First-principles data

Within r²SCAN, UPtAs (Cc) is found to have a largest atomic magnetic moment of 2.48 μB, a net magnetization of 0.51 T, a Fermi-level spin polarization magnitude of 64 % and an energy gain of the FM state over the most stable alternative spin configuration of 4.4 meV per magnetic atom.
Within r2SCAN+D4, (SBr$_{3}$)(SO$_{3}$Cl) (P$\bar{1}$) is found to have an E$_{f}$ of -0.57 eV per atom.
Cd$_{2}$Mn$_{3}$O$_{8}$ (C2/m) (element: H) was studied in r2SCAN+U, where its average binding energy of interstitial H equals 0.91 eV per atom, its relative volume change on filling with hydrogen equals 7.1 % and its number of H atoms inserted per formula unit equals 2.
Within r²SCAN, Cs$_{2}$V$_{2}$HBr$_{5}$ (Ama2) is found to have a density ρ of 4.14 g cm⁻³, an energy relative to the most stable decomposition products of 46 meV per atom and a cohesive energy of 3.42 eV per atom.
Within r²SCAN, Lu2NiSb4 (P-4m2) is found to have a density ρ of 8.89 g cm⁻³, an energy relative to the most stable decomposition products of 59 meV per atom, a cohesive energy of 4.07 eV per atom and a DOS at E$_{F}$ of 0.41 per eV per atom.
Within r²SCAN, FeCrO$_{4}$(OH) (P$\bar{1}$) is found to have a V/N of 11.5 A^3/atom.
Within r²SCAN, stannite-type CuZn$_{2}$GaSe$_{4}$ is found to have an E$_{f}$ of -0.71 eV per atom.
K$_{2}$Ni$_{2}$CoF$_{9}$ (P3m1) was studied in r²SCAN, where its E$_{f}$ equals -2.47 eV per atom.
Th$_{3}$Co$_{2}$Si$_{2}$ (Immm) was studied in GGA-PBE, where its density ρ equals 9.79 g cm⁻³, its energy relative to the most stable decomposition products equals 59 meV per atom, its cohesive energy equals 6.00 eV per atom and its DOS at E$_{F}$ equals 0.81 per eV per atom.
Within GGA-PBE, Th$_{6}$IrIn$_{2}$ (I4/m) is found to have a V/N of 29.1 A^3/atom.
Within r²SCAN, La2BeCrO6 (Fm-3m) is found to have a density ρ of 6.77 g cm⁻³, an energy relative to the most stable decomposition products of 131 meV per atom and a cohesive energy of 6.27 eV per atom.
Within r2SCAN+rVV10, Cs$_{3}$SbTe$_{4}$ (I$\bar{4}$3m) is found to have a V/N of 46.5 A^3/atom.
V2P (Pnma) was studied in GGA-PBE, where its E$_{f}$ equals -0.81 eV per atom.
LuCdGa (P63mc) was studied in r²SCAN, where its net magnetization equals 0.00 Bohr magnetons per atom.
When BaFeO3 (perovskite type) is measured, the density is 6.303 g/cm³ (X-ray cell volume). BaFeO$_{3}$ (R$\bar{3}$m) was studied in r2SCAN+U, where its density ρ equals 5.98 g cm⁻³ and its energy relative to the most stable decomposition products equals 11 meV per atom.
Within HSE06, yttrium(III) chloride (C2/m) is found to have a calculated smallest direct band-gap energy E$_{g}$,dir of 6.13 eV.
Within r²SCAN, K$_{2}$CuFeF$_{6}$ (I4/mmm) is found to have a largest atomic magnetic moment of 3.68 μB, a net magnetization of 0.00 T, a Fermi-level spin polarization magnitude of 0.0 % and an energy gain of the FM state over the most stable alternative spin configuration of -69 meV per magnetic atom.
ErRhZn (Pnma) was studied in GGA-PBE (remark: 4f moments left out), where its net magnetization equals 0.00 Bohr magnetons per atom.
Experimentally, Cr2F5 (C2/c) has an ordered moment of 2.66 μB (for Cr, 2 K, neutron powder diffraction). Within GGA-PBE, chromium(II,III) fluoride (Imma) is found to have a largest atomic magnetic moment of 2.74 μB, a net magnetization of 0.00 T and an energy gain of the FM state over the most stable alternative spin configuration of -134 meV per magnetic atom.
Within r2SCAN+rVV10, CsFeSe$_{2}$ (C2/c) is found to have a largest atomic magnetic moment of 3.36 μB, a net magnetization of 0.00 T and an energy gain of the FM state over the most stable alternative spin configuration of -562 meV per magnetic atom.
Within G0W0@r2SCAN, Cs$_{2}$CaSnBr$_{6}$ (Fm$\bar{3}$m) is found to have a calculated E$_{g}$,dir − E$_{g}$ (G0W0, no excitonic effects) of 0.00 eV.
As measured, Sb2O3 (phase not stated) has a cohesive energy of 4.14 eV per atom (heats of formation). As measured, Sb2O3 (valentinite, Pccn) has a density of 5.67 g/cm³ (listed as specific gravity). diantimony trioxide (I4$_{1}$cd) was studied in r2SCAN+rVV10, where its density ρ equals 4.53 g cm⁻³, its energy relative to the most stable decomposition products equals 123 meV per atom and its cohesive energy equals 4.15 eV per atom.
Within r2SCAN+U+rVV10, orthorhombic KMnO2 (Pnma) is found to have a net magnetization of 0.00 Bohr magnetons per atom.
When Ba5In4Te4S7 (Imm2) is measured, the volume is 31.43 Å³/atom (293 K, diffraction). Ba$_{5}$In$_{4}$Te$_{4}$S$_{7}$ (Imm2) was studied in HSEsol, where its V/N equals 30.9 A^3/atom.